DFT results

Ba1 Li1 Te3 Y1 (P21/m) | AM05 (remark: doubtful: it includes the strain energy of another functional's geometry) | formation energy per atom: -1.4 eV per atom
Cr3 S8 Sn2 (C2/m), lattice fixed to that of Sn2Cr3Se8 | r2SCAN | total magnetic moment per atom: 0.6 Bohr magnetons per atom
Si1 Sn3 (I-42d) | GAM | volume: 26 Å³ per atom
L21 Co2FeAl, +0.8% equibiaxial strain in (110) | r2SCAN | volume: 11 Å³ per atom
Ba1 Hf1 O6 Sc2 (P4/mmm) | r2SCAN | effective mass of electrons: 0.65 m_e
stolzite (PbWO4) | r2SCAN | volume: 15 Å³ per atom [expt.: volume 14.89 Å³/atom (diffraction)]
Na2 O1 (Pnma) | HSE06 | strong optical absorption onset E_onset at 10 μm⁻¹: 4.101 eV | power reflection coefficient at 589 nm: 6.273 % | refractive index at a wavelength of 589 nm: 1.668 | optical constant k at λ = 589 nm: 0.000 | refractive index at a wavelength of 193 nm: 1.740 | optical constant k at λ = 193 nm: 0.452
ScRh2CoB (P4/mmm) | r2SCAN | volume: 13 Å³ per atom
Fe1 Rh1 Ti4 (P4/mmm), uniaxial strain ε = -1.5% along [110] | HSE06 | calculated band gap: 0.0 eV
Co1 Ni1 Si4 (R-3m) | r2SCAN | theoretical density: 5.033 g/cm3 | average nearest-neighbour interatomic distance: 2.279 angstrom | unit-cell parameter a: 3.766 angstrom | unit-cell parameter c: 37.07 angstrom | average nearest-neighbor distance at the 8-coordinate Ni site: 2.325 angstrom
C1 Cr3 N5 Ti3 (P3m1) | r2SCAN | unit-cell parameter a: 2.993 angstrom | unit-cell parameter c: 14.56 angstrom | theoretical density: 5.612 g/cm3 | average nearest-neighbour interatomic distance: 2.080 angstrom
Li8 Sn1 (I4/mmm) | LDA | volume: 18 Å³ per atom
Y2Ru2O7 (Fd-3m), -2% biaxial strain in the (001) plane | HSE06 (remark: doubtful: the run may have ended in a false, metastable or unconverged electronic or spin state) | total magnetic moment per atom: 0.0 Bohr magnetons per atom
Co1 Pt2 Sc3 (P4/mmm), +0.75% equibiaxial strain in (001) | PBEsol | ε_zz (z normal to the (001) plane): -0.876 %
Ga4 Pd1 Ru3 (R-3m) | r2SCAN | theoretical density: 10.46 g/cm3 | average nearest-neighbour interatomic distance: 2.574 angstrom | unit-cell parameter a: 4.257 angstrom | unit-cell parameter c: 20.89 angstrom | average nearest-neighbor distance at the 14-coordinate Pd site: 2.782 angstrom
Ga4AlAs5 (I-4) | MACE-MPA-0 (machine-learned potential) | Debye temperature Θ_D from the average sound velocity: 307.4 K